Simulation summary

| Formula | Symmetry | System | Theory | Volume [Å^3/atom] | experiment |
|---|---|---|---|---|---|
| L21 Ni2CuSn | - | uniaxially strained by +1% along [110] | GGA-PBEsol | 12.8 | unstrained Ni2CuSn (Fm-3m): volume 13.05 Å³/atom (diffraction) |
| C22F14 | C2/m | P = 4 GPa | r2SCAN+rVV10 | 10.3 | C22F14 (C2/m) at ambient pressure: volume 12.50 Å³/atom (diffraction) |
| TiCuSiP | P4/nmm | - | GGA-PBEsol | 13.3 | - |
| Cd4SSe2Te | R3m | - | PET-MAD-S 1.6 (machine-learned potential) | 29.4 | - |
| ZnTl3AsSe4 | P1 | - | HSE | 29.4 | - |
| SnPt3S3Se5 | Pm | - | r2SCAN+D3(BJ) | 21.7 | - |
| Co2RhNi2Al5 | Amm2 | - | GGA-PBEsol | 11.9 | - |
| Ca2NiN2 | C2/m | - | PET-OMAD-S (machine-learned potential) | 14.7 | Ca2NiN2 (I4/mmm): volume 15.56 Å³/atom (297 K, diffraction) |
| PbSrSTe | R3m | - | PET-MAD-S 1.6+D3(BJ) (machine-learned potential) | 30.9 | - |
| Os2Al3Ga | C2 | - | GGA-PBEsol | 13.9 | - |
| Mg4Bi2O | I4/mmm | - | GGA-PBEsol | 20.2 | - |
| Ag4InSnSb2 | P-4m2 | - | GGA-PBEsol | 21.1 | - |